1. rock-salt ZnO (Fm-3m): GW (G0W0@PBE) calculated band gap 2.13 eV [lab value: ZnO (hexagonal): band gap = 3.3 eV (298 K, direct, approximate)]
2. GeSn3C6 (Cm): DFT (PBE) density 4.944 g/cm³, mean distance to the nearest neighbour 1.778 Å, lattice constant a 20.53 Å, lattice constant b 2.663 Å, lattice constant c 6.205 Å, β of the conventional cell 97.35 °
3. lanthanum aluminium oxide (R3m): MACE-MPA-0 (machine-learned potential) volume 13.7 Å³ per atom [lab value: LaAlO3 (Pm-3m): volume = 11.08 Å³/atom (diffraction)]
4. CrZrCN (R3m): DFT (PBE) (remark: not the ground state) density of states within about 0.2 eV of the Fermi level 0.490 states/eV per atom, mean Fermi velocity 3.244 10⁵ m/s, spin polarisation near the Fermi level 52.70 %, largest spin moment on one atom 2.364 μB, Drude plasma energy (mean over directions) 4.489 eV, Drude plasma energy (in the basal plane) 4.377 eV
5. tetragonal zirconium(IV) oxide: DFT (PBE) elastic constant C33 260.6 GPa, elastic constant C44 7.62 GPa, Poisson's ratio (Hill average) 0.373, longitudinal speed of sound in a polycrystal 6.237 km/s, transverse speed of sound in a polycrystal 2.809 km/s, elastic Debye temperature 416.7 K [lab value: Poisson's ratio = 0.31 (tetragonal, TZP ceramic); ZrO2 (phase not stated): longitudinal speed of sound = 7020 m/s (ceramic, sample density 5.70 g/cm3), transverse speed of sound = 3660 m/s, or 3.66 km/s (ceramic, sample density 5.70 g/cm3)]
6. yttrium trialuminide (Fm-3m): DFT (PBEsol) density of states within about 0.2 eV of the Fermi level 0.586 states/eV per atom
7. CdZnS2 (P3m1): DFT (PBEsol) elastic constant C33 127.5 GPa, elastic constant C44 19.06 GPa, Poisson's ratio (Hill average) 0.347, longitudinal speed of sound in a polycrystal 4.630 km/s, transverse speed of sound in a polycrystal 2.242 km/s, elastic Debye temperature 267.8 K
8. K3Ag3Bi2 (P-6m2): PET-OMAD-S (machine-learned potential) energy of formation 0.05 eV per atom
9. zinc metasilicate (R32), ε_biax = +2% in the (0001) plane: SevenNet-l3i5 (machine-learned potential) volume 9.5 Å³ per atom [lab value: unstrained ZnSiO3 (C2/c): volume = 11.05 Å³/atom (diffraction)]
10. Li3Sb (Fm-3m): DFT (PBEsol) mean electron mass 0.36 electron masses
11. TiWN2 (P-6m2), ε_biax = -1% in the (0001) plane: DFT (PBEsol) strain normal to the (0001) plane 0.647 %
12. Fe4C (Pm-3m), spins ferromagnetic: DFT-LDA (remark: doubtful) density of states within about 0.4 eV of the Fermi level 1.044 states/eV per atom, spin polarisation near the Fermi level -26.24 %
13. 1T-stannic sulfide: r2SCAN+D3(BJ) volume 22.9 Å³ per atom
14. CdHgCl2Br2 (P2_1/m), P21/m atomic arrangement with 0% mixed pairs: HSEsol calculated band gap 3.07 eV
15. rock-salt stannous telluride: PET-OMat-S (machine-learned potential) volume 32.8 Å³ per atom [lab value: volume = 31.55 Å³/atom (diffraction)]
16. CuTlSe2 (I-42d): DFT (PBEsol) lattice constant a 5.842 Å, lattice constant c 11.78 Å, density 7.036 g/cm³, mean distance to the nearest neighbour 2.468 Å, shortest distance from Tl to its first shell of neighbours 2.702 Å, longest distance from Tl to its first shell of neighbours 2.702 Å [lab value: a = 5.844, c = 11.65 Å (chalcopyrite, 298 K, low-temperature form), density = 7.11 g/cm³ (chalcopyrite, low-temperature form)]
17. InGa2P3 (C222): PBE+D3 (remark: doubtful: it includes the strain energy of another functional's geometry) energy of formation -0.39 eV per atom
18. rock-salt lanthanum monosulphide: DFT (PBEsol) lattice constant a 5.809 Å, density 5.794 g/cm³, mean distance to the nearest neighbour 2.904 Å [lab value: a = 5.788 Å (diffraction), density = 5.61 g/cm³ (x-ray)]
19. ScIr6AsP3 (P-6): SCAN density of states within about 0.4 eV of the Fermi level 0.399 states/eV per atom
20. NbWTi2O8 (Immm), +4.5% [100] uniaxial strain: DFT (r2SCAN) lattice constant a 6.102 Å, lattice constant b 6.552 Å, lattice constant c 6.701 Å, density 6.204 g/cm³, mean distance to the nearest neighbour 1.987 Å, shortest distance from Ti to its first shell of neighbours 1.990 Å
21. WTiO4 (Cmmm): DFT (PBE) density of states within about 0.2 eV of the Fermi level 0.627 states/eV per atom
22. orthorhombic germanium(II) sulfide (Pnma): DFT-LDA shear modulus (Hill average) 32.86 GPa, Young's modulus (Hill average) 79.43 GPa, Poisson's ratio (Hill average) 0.209
23. rock-salt columbium carbide (Fm-3m): MS2 volume 11.1 Å³ per atom [lab value: volume = 11.16 Å³/atom (diffraction)]
24. monoclinic copper difluoride, -3% [001] uniaxial strain: DFT (r2SCAN) (remark: not the ground state) largest spin moment on one atom 0.786 μB [lab value: unstrained CuF2 (monoclinic distorted rutile, P21/c): ordered moment = 0.75 μB (for Cu, neutron powder diffraction)]